{"formula": "GeSSe", "sg": "Cc", "xc": "PET-MAD-S 1.6 (machine-learned potential)", "average volume per atom [Å³ per atom]": 26.2}
{"formula": "Ba2CuAu", "sg": "P6_3/mmc", "xc": "PET-OMAD-S (machine-learned potential)", "ΔH_f [eV per atom]": -0.30}
{"formula": "GeS2", "sg": "I-42d", "xc": "r²SCAN", "remark": "without LO-TO splitting", "top zone-centre optical mode [1/cm]": 404}
{"formula": "SnZrI4Cl2", "sg": "P-1", "xc": "HSE", "average volume per atom [Å³ per atom]": 38.8}
{"formula": "ScIn2N3", "sg": "P-3m1", "case": "(0001) in-plane biaxial strain of -1.5%", "xc": "r²SCAN", "lattice parameter a [Å]": 3.226, "unit-cell edge length c [Å]": 7.987, "crystal density [g/cm3]": 7.304, "mean distance to the closest neighbouring atom [Å]": 2.278, "shortest center-to-vertex distance in the N coordination polyhedron [Å]": 2.247, "maximum first-shell N–neighbour separation r_max [Å]": 2.313}
{"formula": "MgNbPd6", "sg": "P4/mmm", "xc": "GGA-PBEsol", "average volume per atom [Å³ per atom]": 14.9}
{"formula": "I4Br3F", "sg": "Imm2", "xc": "PET-MAD-S 1.6+D3(BJ) (machine-learned potential)", "modulus of rigidity (Hill average) [GPa]": 4.87, "isotropic Young's modulus in the Voigt–Reuss–Hill (VRH) scheme [GPa]": 12.30, "highest Gamma-point phonon wavenumber of the calculated cell [1/cm]": 294.5, "ΔH_mix relative to IBr (Cmcm) and IF (Cmcm) [meV/atom]": 4.582, "ν_VRH": 0.264}
{"formula": "TiV2Mo", "sg": "Fm-3m", "case": "with the lattice vectors of TiNb2Mo", "xc": "r²SCAN", "remark": "doubtful", "magnetic moment [μ_B/atom]": 0.94}
{"formula": "Nb11Ru", "sg": "Immm", "xc": "GFN1-xTB (tight binding)", "average volume per atom [Å³ per atom]": 18.4}
{"formula": "SrHgSn", "sg": "P6_3mc", "case": "-2% axial strain in the [0001] direction", "xc": "GGA-PBEsol", "lowest optical phonon frequency at Γ (imaginary shown as negative) [1/cm]": 56.20}
{"formula": "HfZnGa2", "sg": "P4/mmm", "xc": "GGA-PBEsol", "near-Fermi-level density of states (DOS, window half-width ≈ 0.2 eV) [states/eV per atom]": 0.282, "avg. Fermi velocity v_F [10⁵ m/s]": 8.150, "modulus of rigidity (Hill average) [GPa]": 69.16, "isotropic Young's modulus in the Voigt–Reuss–Hill (VRH) scheme [GPa]": 173.1, "C11 [GPa]": 198.8, "C12 [GPa]": 71.66}
{"formula": "Ag2Ni3In", "sg": "R-3m", "xc": "r²SCAN", "remark": "doubtful", "intrinsic resistivity at 300 K [μΩ-cm]": 23.2}
{"formula": "Ta5W", "sg": "P-3m1", "case": "under an applied pressure of 4 GPa", "xc": "HSE", "remark": "without LO-TO splitting", "top zone-centre optical mode [1/cm]": 183}
{"formula": "Ca2LaTaO6", "sg": "R-3", "xc": "GGA-PBEsol", "ΔH_f [eV per atom]": -3.16}
{"formula": "ZrTiCu", "sg": "Imma", "xc": "HISS", "calculated band gap [eV]": 0.00}
{"formula": "CaAu2Se2", "sg": "P-3m1", "xc": "GGA-PBEsol", "modulus of rigidity (Hill average) [GPa]": 8.16, "isotropic Young's modulus in the Voigt–Reuss–Hill (VRH) scheme [GPa]": 23.23, "C11 [GPa]": 127.5, "C12 [GPa]": 91.34, "C13 [GPa]": 25.40, "C33 [GPa]": 38.77}
{"formula": "NbPtAl2", "sg": "P4/mmm", "case": "+1.5% axial strain along [001] at fixed cross-section", "xc": "HISS", "remark": "without LO-TO splitting", "top zone-centre optical mode [1/cm]": 342}
{"formula": "CoGe2", "sg": "Cmce", "case": "shear strain of +3.6% between the [001] and [100] directions", "xc": "r2SCAN+rVV10", "near-Fermi-level density of states (DOS, window half-width ≈ 0.4 eV) [states/eV per atom]": 0.388, "total energy per atom referenced to zero strain [meV/atom]": 4.238, "τ_shear [GPa]": 2.706}
{"formula": "BeZn2CdS4", "sg": "P-42m", "xc": "GGA-PBEsol", "electron effective mass m* [mₑ]": 0.21}
{"formula": "ordered W0.5Mo0.5S1.5Se0.5", "sg": "P3m1", "xc": "PET-MAD-S 1.6+D3(BJ) (machine-learned potential)", "lowest optical phonon frequency at Γ (imaginary shown as negative) [1/cm]": 31.01}
{"formula": "VPt3", "sg": "Fmmm", "experiment": "VPt3 (Pm-3m): volume 14.49 Å³/atom (diffraction)", "xc": "PET-OMat-S (machine-learned potential)", "average volume per atom [Å³ per atom]": 14.9}
{"formula": "ordered Ba0.5Sr0.5Rh2GeAs", "sg": "Amm2", "xc": "HISS", "calculated band gap [eV]": 0.00}
{"formula": "ordered Zn0.25Cd0.75Te", "sg": "Pmm2", "xc": "GGA-PBEsol", "bulk modulus K [GPa]": 43}
{"formula": "Cd3Sc3Sb3SeS2", "sg": "Cm", "xc": "HSE", "crystal density [g/cm3]": 4.367, "mean distance to the closest neighbouring atom [Å]": 2.615, "lattice parameter a [Å]": 7.679, "unit-cell parameter b [Å]": 13.32, "unit-cell edge length c [Å]": 7.726, "conventional-cell β [degrees]": 109.3}